We ran GFN1-xTB (tight binding) on ordered In0.75Al0.25N (No. 6) (-2.25% uniaxial deformation along [010]) and found that its volume is 15.9 Å³/atom. We ran DFT-PBE on MnNi2Ge2 (No. 63) ((100)-plane biaxial strain: -1%) (remark: doubtful) and found that its volume is 13.7 Å³/atom. When CoNi3Si8 (No. 47) ((001)-plane biaxial strain: +1%) is calculated with DFT-PBE, the volume is 13.4 Å³/atom. We ran DFT (LDA) on ordered W0.5Mo0.5O3 (No. 99) ((001)-plane biaxial strain: -1%) and found that its volume is 13.5 Å³/atom. We ran DFT-PBEsol on rutile tungsten dioxide and found that its volume is 11.0 Å³/atom. When WO2 (P21/c) is measured, the volume is 11.09 Å³/atom (diffraction). When cubic perovskite lead metastannate (No. 221) (under 2 GPa pressure) is calculated with DFT-PBEsol, the volume is 13.3 Å³/atom. As measured, PbSnO3 (Fd-3m) at ambient pressure has a volume of 15.39 Å³/atom (diffraction). When CoNiSi2 (No. 25) (-1.5% uniaxial deformation along [001]) is calculated with DFT-PBEsol, the volume is 11.0 Å³/atom. We ran r2SCAN+rVV10 on trigonal selenium and found that its volume is 26.8 Å³/atom. Experimentally, it has a volume of 27.10 Å³/atom (diffraction). When BP (P-6m2) is calculated with r2SCAN+rVV10, the volume is 16.3 Å³/atom. In experiments on BP (F-43m), the volume is 11.68 Å³/atom (diffraction). When ordered Si0.75Sn0.25 (No. 225) is calculated with WC, the volume is 18.0 Å³/atom. We ran rev-vdW-DF2 on 2H-MoTe2 (P63/mmc) and found that its volume is 25.6 Å³/atom. As measured, it has a volume of 24.96 Å³/atom (diffraction). We ran CHGNet 0.3.0 (machine-learned potential) on manganese(II) titanate (MnTiO3) (No. 74) (remark: not the ground state) and found that its volume is 10.8 Å³/atom. Experimentally, MnTiO3 (R-3) has a volume of 10.89 Å³/atom (diffraction). When Heusler Co2MnSb (Fm-3m) is calculated with PET-OMat-S (machine-learned potential), the volume is 13.5 Å³/atom. We ran r2SCAN+rVV10 on Ge2InSbTe5 (No. 156) (+0.8% uniaxial deformation along [1-100]) and found that its volume is 29.8 Å³/atom. We ran PET-OMAD-S (machine-learned potential) on ZrCoBi (No. 216) (+0.75% uniaxial deformation along [110]) and found that its volume is 19.3 Å³/atom. When tetrataenite (NiFe) ((001)-plane biaxial strain: -0.5%) is calculated with CHGNet 0.3.0 (machine-learned potential), the volume is 11.2 Å³/atom. As measured, unstrained NiFe (P4/mmm) has a volume of 11.49 Å³/atom (diffraction).